Calculated properties

At the r²SCAN level, WNi in Pmma (remark: without LO-TO splitting) shows a maximum zone-center phonon frequency (no LO-TO splitting) of 251 cm^-1.
As measured, ZnTe (zinc blende, F-43m) has a highest zone-centre phonon of 177 cm⁻¹ (single crystal, 300 K, off-resonance Raman). At the GGA-PBEsol level, B1 ZnTe (remark: without LO-TO splitting) shows a maximum zone-center phonon frequency (no LO-TO splitting) of 86 cm^-1.
According to r²SCAN, CaPtWO6 in P312 (remark: without LO-TO splitting) has a maximum zone-center phonon frequency (no LO-TO splitting) of 767 cm^-1.
According to rVV10, HfZrSnS6 in R3 (at the lattice parameters of HfTiSnS6) (remark: without LO-TO splitting) has a maximum zone-center phonon frequency (no LO-TO splitting) of 329 cm^-1.
At the PET-MAD-S 1.6 (machine-learned potential) level, MgZn4Se5 in R3m (remark: without LO-TO splitting) shows a maximum zone-center phonon frequency (no LO-TO splitting) of 331 cm^-1.
At the B3LYP level, CsAlSe3 in Cc (remark: without LO-TO splitting) shows a maximum zone-center phonon frequency (no LO-TO splitting) of 391 cm^-1.
According to GGA-PBEsol, LiAgAl2Se4 in I-42m (+1.8% shear deformation between [110] and [001]) (remark: without LO-TO splitting) has a maximum zone-center phonon frequency (no LO-TO splitting) of 406 cm^-1.
At the r²SCAN level, HfCuGaAl in Pmmm (remark: without LO-TO splitting) shows a maximum zone-center phonon frequency (no LO-TO splitting) of 331 cm^-1.
At the r²SCAN level, NaInRuH6 in P312 (remark: without LO-TO splitting) shows a maximum zone-center phonon frequency (no LO-TO splitting) of 1959 cm^-1.
At the PET-OMAD-S (machine-learned potential) level, Ca2GaSi3 in Pmm2 (remark: without LO-TO splitting) shows a maximum zone-center phonon frequency (no LO-TO splitting) of 446 cm^-1.
According to HSE, Ba2HfS2Se2 in I4/mmm (-1.2% equibiaxial strain in (001)) (remark: without LO-TO splitting) has a maximum zone-center phonon frequency (no LO-TO splitting) of 372 cm^-1.
According to HSE, CoNi3In4 in Im-3m (remark: without LO-TO splitting) has a maximum zone-center phonon frequency (no LO-TO splitting) of 218 cm^-1.
According to GGA-PBEsol, BeMn2O3 in Imm2 (at the lattice parameters of BeZn2O3) (remark: without LO-TO splitting) has a maximum zone-center phonon frequency (no LO-TO splitting) of 793 cm^-1.
According to r²SCAN, La2Ag6AlGa3 in P-6m2 (at the lattice parameters of Sr2Ag6AlGa3) (remark: without LO-TO splitting) has a maximum zone-center phonon frequency (no LO-TO splitting) of 262 cm^-1.
At the r²SCAN level, Ag2Zn in I4/mmm (-1.2% equibiaxial strain in (100)) (remark: without LO-TO splitting) shows a maximum zone-center phonon frequency (no LO-TO splitting) of 170 cm^-1.
According to r²SCAN, TaRhCo in P63/mmc (-1.5% equibiaxial strain in (0001)) (remark: without LO-TO splitting) has a maximum zone-center phonon frequency (no LO-TO splitting) of 252 cm^-1.
At the HISS level, NbPd in Pmma (on the lattice of VPd) (remark: without LO-TO splitting) shows a maximum zone-center phonon frequency (no LO-TO splitting) of 320 cm^-1.
At the r²SCAN level, PbSi3CGe3 in R3m (remark: without LO-TO splitting) shows a maximum zone-center phonon frequency (no LO-TO splitting) of 738 cm^-1.
At the r²SCAN level, MgB2GeN4 in I-42m (uniaxial ε_[100] = +2.4%, ε_⊥ = 0) (remark: without LO-TO splitting) shows a maximum zone-center phonon frequency (no LO-TO splitting) of 918 cm^-1.
At the HSE level, Ta2AuSi in P4/mmm (remark: without LO-TO splitting) shows a maximum zone-center phonon frequency (no LO-TO splitting) of 396 cm^-1.
At the GGA-PBEsol level, CsAgBr2 in P4/nmm (remark: without LO-TO splitting) shows a maximum zone-center phonon frequency (no LO-TO splitting) of 164 cm^-1.
At the GGA-PBEsol level, SrMgScPt2 in I-4m2 (remark: without LO-TO splitting) shows a maximum zone-center phonon frequency (no LO-TO splitting) of 305 cm^-1.
At the r²SCAN level, SrK2SiS3Se in P1 (remark: without LO-TO splitting) shows a maximum zone-center phonon frequency (no LO-TO splitting) of 512 cm^-1.
According to EAM (force field), TiCu2Al in Fm-3m ((001) in-plane biaxial strain of +1.6%, no out-of-plane cell relaxation) (remark: without LO-TO splitting) has a maximum zone-center phonon frequency (no LO-TO splitting) of 233 cm^-1.
According to r²SCAN, W3Cr in Fm-3m (remark: without LO-TO splitting) has a maximum zone-center phonon frequency (no LO-TO splitting) of 259 cm^-1.
According to r²SCAN, Na3H2At in I4/mmm (-2% biaxial strain in the (001) plane) (remark: without LO-TO splitting) has a maximum zone-center phonon frequency (no LO-TO splitting) of 773 cm^-1.
According to r²SCAN, VCo2Zn in P4/mmm (remark: without LO-TO splitting) has a maximum zone-center phonon frequency (no LO-TO splitting) of 295 cm^-1.
At the HSE level, ZrAg3 in P63/mmc (remark: without LO-TO splitting) shows a maximum zone-center phonon frequency (no LO-TO splitting) of 172 cm^-1.
At the PET-OMAD-S (machine-learned potential) level, VGa in Cmmm (remark: without LO-TO splitting) shows a maximum zone-center phonon frequency (no LO-TO splitting) of 291 cm^-1.
According to r²SCAN, MgCdSe2 in P-4m2 (+0.75% biaxial strain in the (100) plane) (remark: without LO-TO splitting) has a maximum zone-center phonon frequency (no LO-TO splitting) of 313 cm^-1.
At the r²SCAN level, CdHg2ZnTe4 in P-4m2 ((110) in-plane biaxial strain of +2%, no out-of-plane cell relaxation) (remark: without LO-TO splitting) shows a maximum zone-center phonon frequency (no LO-TO splitting) of 165 cm^-1.
According to GGA-PBEsol, CdN6 in C2 (uniaxial ε_[100] = +2.4%, ε_⊥ = 0) (remark: without LO-TO splitting) has a maximum zone-center phonon frequency (no LO-TO splitting) of 2168 cm^-1.